Simulation summary

crystal & space group & system & method & remark & result & experimental value \\
\hline
Ba2HfS2Te2 & I4/mmm & - & LDA & doubtful: it includes the strain energy of another functional's geometry & formation enthalpy -1.82 eV per atom & - \\
LiPdGa2 & Fm-3m & - & SG4 & - & formation enthalpy -0.56 eV per atom & - \\
AgZn2InSe4 & I-42m & -1.5% biaxial strain in the (001) plane & SCAN0 & - & calculated direct gap E_g,dir 2.397 eV; energy difference ΔE with respect to the unstrained lattice 2.272 meV atom⁻¹; average in-plane stress (tensile positive) -0.954 GPa & - \\
ordered InAs0.4Sb0.6 & R-3m & - & PBEsol & without LO-TO splitting & highest Γ-point phonon frequency 127 cm^-1 & - \\
Cu2HgSiSe4 & I-42m & - & HSE06 & - & calculated band gap 1.01 eV & - \\
ordered Sc0.5Ga0.5N & P3m1 & -1.5% [1-100] uniaxial strain & LDA & - & V/N 12.4 Å³/atom & - \\
Zr2AlN3 & Immm & - & r²SCAN & - & V/N 11.0 Å³/atom & - \\
ordered SrS0.5Se0.5 & P4/mmm & - & HSE06 & doubtful: it includes the strain energy of another functional's geometry & formation enthalpy -2.27 eV per atom & - \\
TaNb2C2 & C2/m & - & r²SCAN & - & calculated band gap 0.00 eV & - \\
CdInPSe & R3m & -4.5% [0001] uniaxial strain & PET-OMAD-S (machine-learned potential) & - & energy difference ΔE with respect to the unstrained lattice 14.18 meV atom⁻¹; axial stress under uniaxial loading (tensile positive) -3.666 GPa & - \\
TiZr2S2Se4 & C2/m & (010) plane strained biaxially by +2.25% & rVV10 & without LO-TO splitting & highest Γ-point phonon frequency 295 cm^-1 & - \\
Sn2Pb3Se2Te3 & R3m & - & LDA & - & calculated band gap 0.28 eV & - \\
RbNaAg2Se2 & P-3m1 & - & PBEsol+D3(BJ) & - & formation enthalpy -0.61 eV per atom & - \\
WAl & P4/mmm & - & HSE06 & - & V/N 15.3 Å³/atom & - \\
Rh3Pt & Pm-3m & - & PET-MAD-S 1.6 (machine-learned potential) & - & V/N 14.1 Å³/atom & - \\
ordered Si0.5Sn0.5 & Imm2 & - & revTPSS & - & calculated band gap 0.00 eV & - \\
GeGa2O4 & Ama2 & -2% biaxial strain in the (010) plane & r²SCAN & - & minimum optical phonon frequency ω_min at the Γ point (imaginary modes negative) 27.41 cm^-1; average high-frequency dielectric constant 3.583; mean long-wavelength refractive index 1.893 & - \\
Co3Si & Pm-3m & +1.5% biaxial strain in the (111) plane, other dimensions held & HSE06 & - & net magnetic moment μ 1.27 μB/atom & - \\
TaMo5 & Cmmm & (001) plane strained biaxially by -1% & AM05 & - & calculated band gap 0.00 eV & - \\
V4Ni & C2/m & with the lattice vectors of V4Rh & r²SCAN & - & DOS near E_F (about ±0.2 eV) 1.342 states/eV per atom & - \\
ordered GaSe0.5S0.5 & R3m & (0001) plane strained biaxially by +1% & r²SCAN+D3(BJ) & - & energy difference ΔE with respect to the unstrained lattice 1.721 meV atom⁻¹; average in-plane stress (tensile positive) 1.293 GPa & - \\
ordered Sn0.5Ge2.5C & R3m & (0001) plane strained biaxially by +0.75% & PBEsol & - & DOS near E_F (about ±0.2 eV) 0.103 states/eV per atom; energy difference ΔE with respect to the unstrained lattice 1.104 meV atom⁻¹; average in-plane stress (tensile positive) 1.255 GPa & - \\
AgCuGa2Te3S & Cm & (001) plane strained biaxially by -1.5% & r²SCAN & - & calculated direct gap E_g,dir 0.171 eV & - \\
InGaZnO4 (IGZO) & R3m & under biaxial strain of -3% in the (0001) plane, other dimensions fixed & r²SCAN & - & energy difference ΔE with respect to the unstrained lattice 30.47 meV atom⁻¹; average in-plane stress (tensile positive) -14.60 GPa & - \\
Hf3RuCd2 & P4/mmm & - & PBEsol & - & DOS near E_F (about ±0.2 eV) 0.726 states/eV per atom; isotropic shear modulus μ (Hill approximation) 48.08 GPa; Young's modulus E in the Hill approximation 128.2 GPa; elastic stiffness c11 195.3 GPa; elastic stiffness c12 99.10 GPa; elastic stiffness c13 110.2 GPa & - \\
AgInSiTe4 & I-4 & - & PBEsol & - & minimum optical phonon frequency ω_min at the Γ point (imaginary modes negative) 43.18 cm^-1 & - \\
HfTaN & Pmn21 & on the lattice of HfZrN & r²SCAN & - & average distance from each atom to its closest neighbor 2.236 Å; average distance from the Ta site to its 3 nearest neighbors 2.237 Å & - \\
Sn3Ge2Si & P3m1 & - & PBEsol+D3(BJ) & - & V/N 27.5 Å³/atom & - \\
In2H2I3Br & Fmm2 & - & HSE06 & - & calculated direct gap E_g,dir 1.671 eV & - \\
CsK2Rb2F5 & C2/m & -1% uniaxial strain along [001] & r²SCAN+D3(BJ)-ATM & - & calculated band gap 6.50 eV & - \\
gamma′-gallium selenide & R-3m & P = 2 GPa & PET-OMAD-S+D3(BJ) (machine-learned potential) & - & V/N 22.0 Å³/atom & GaSe (P63/mmc) at ambient pressure: volume 24.24 Å³/atom (diffraction) \\
HfV2N & P4/nmm & - & HSE06 & without LO-TO splitting & highest Γ-point phonon frequency 536 cm^-1 & - \\